When CeAl₂ (space group Fd-3m, no. 227) is calculated with vdW-DF-cx, the local spin moment on Ce is 0.74 Bohr magnetons. Experiment gives CeAl2 (Fd-3m) an ordered moment of 0.53 μB (for Ce).
When stibnite Sb₂S₃ is calculated with revPBE+D3, the a-axis lattice constant is 10.905 Å, the b-axis length is 3.825 Å and the unit-cell parameter c is 10.813 Å. Experimentally, Sb2S3 (Pnma) has a = 11.311, b = 3.836, c = 11.229 Å (diffraction, on the paper's own axes).
When kagome metal CsTi₃Bi₅ is calculated with MS2, the elastic tensor component C33 is 17.4 GPa, the elastic tensor component C44 is 10.2 GPa and the elastic tensor component C66 is 27.8 GPa.
We ran BEEF-vdW, with its ensemble's spread on Heusler Ni₂TiGa (space group Fm-3m, no. 225) and found that its formation energy is -0.52 eV atom⁻¹. As measured, it has a formation enthalpy of -170 kJ/mol, or -0.441 eV per atom (give or take 0.023, by high-temperature direct reaction calorimetry).
When alpha-BeSO₄ is calculated with LDA, the cell volume per atom is 11.2 Å³/atom. Experiment gives it a volume of 11.59 Å³/atom (diffraction).
When monoclinic Ga₂Se₃ is calculated with B3LYP, the computed minimum direct energy gap is 2.16 eV. In the lab, it shows a band gap of 1.98 eV (β, 300 K, electrical).
When Fe3Si (space group Fm-3m) is calculated with r2SCAN+D3, the net spin moment is 1.61 μB per atom. Measurements on Fe3Si (Fm-3m) find a net moment of 1.2 μB/atom (roughly).
When Zn₂SiO₄ (space group R-3, no. 148) is calculated with LDA, the cell volume per atom is 12.0 Å³/atom. In the lab, Zn2SiO4 (R-3) shows a volume of 12.46 Å³/atom (diffraction).
We ran vdW-DF2 on orthorhombic PbCl₂ and found that its computed minimum direct energy gap is 3.75 eV. Measurements on it find a band gap of 4.86 eV (probably a direct gap, at an unstated temperature, from optical spectra, on microcrystals embedded in NaCl).
We ran PBEsol on C16 CuAl₂ and found that its formation energy is -0.17 eV atom⁻¹. Experiment gives it a formation enthalpy of -9.75 kcal/mol (298 K).
We ran HSE06+D3 on monoclinic Na₃AlF₆ and found that its static k value is 6.0. Measurements on it find a static permittivity of 8.13 (cryolite).
We ran HSE06 on CeCo₃B₂ (space group P6/mmm, no. 191) and found that its local spin moment on Ce is 1.02 Bohr magnetons and its local spin moment on Co is 1.46 Bohr magnetons.
When Sr2(VO)3(SeO3)5 (space group Pnma) is calculated with r2SCAN+rVV10, the formation energy is -1.88 eV atom⁻¹.
When CsBiGeS₄ (space group P2₁/c, no. 14) is calculated with HSE06, the computed E_gap is 2.97 eV. Experiment gives CsBiGeS4 (monoclinic) a band gap of 2.28 eV.
When Nb₂CAs MAX phase is calculated with r2SCANh (remark: without LO-TO splitting), the highest phonon wavenumber at q = 0 (without LO–TO splitting) is 609 cm⁻¹.
We ran r2SCAN on beta-FeSe (space group P4/nmm, no. 129) and found that its a-axis lattice constant is 3.936 Å and its unit-cell parameter c is 5.760 Å. Experimentally, FeSe (P4/nmm) has a = 3.772, c = 5.522 Å (293 K, diffraction).
When BiVO₂(SeO₃)₂ (space group P2₁/c, no. 14) (r2SCAN-optimized structure) is calculated with HSE06 with spin-orbit coupling, the computed minimum direct energy gap is 3.67 eV.
When RTA (RbTiO(AsO₄)) is calculated with revPBE+D3, the cell volume per atom is 15.2 Å³/atom. Measurements on it find a volume of 14.78 Å³/atom (10 K, diffraction).
When Cs₂HgSn₃S₈ (space group P2₁2₁2₁, no. 19) is calculated with RPBE (remark: it relaxed far from the starting structure), the a-axis lattice constant is 8.084 Å, the b-axis length is 14.639 Å and the unit-cell parameter c is 18.713 Å. In the lab, it shows a = 7.667, b = 12.341, c = 17.901 Å (293 K, diffraction, on the paper's own axes).
When Ca₁₂Al₁₄O₃₃ (space group I-4, no. 82) is calculated with PBE+D3, the formation energy is -3.07 eV atom⁻¹. In the lab, Ca12Al14O33 (I-43d) shows a formation enthalpy of -19430 kJ/mol (298 K).
When sodium beta-alumina (NaAl₁₁O₁₇) is calculated with r2SCAN, the a-axis lattice constant is 5.595 Å and the unit-cell parameter c is 22.583 Å. In experiments on NaAl11O17 (P63/mmc), a = 5.596, c = 22.526 Å (diffraction).
When hexagonal Pd₂Ge is calculated with MACE-MPA-0 (a learned potential that was trained on PBE), at its own relaxed structure and not DFT's, the formation energy is -0.54 eV atom⁻¹.
When CsInCl₃ (space group I4/m, no. 87) is calculated with rev-vdW-DF2, the formation energy is -1.64 eV atom⁻¹.
When LiInS₂ (space group Pna2₁, no. 33) is calculated with rev-vdW-DF2, the cell volume per atom is 22.8 Å³/atom. Experimentally, it has a volume of 22.43 Å³/atom (diffraction).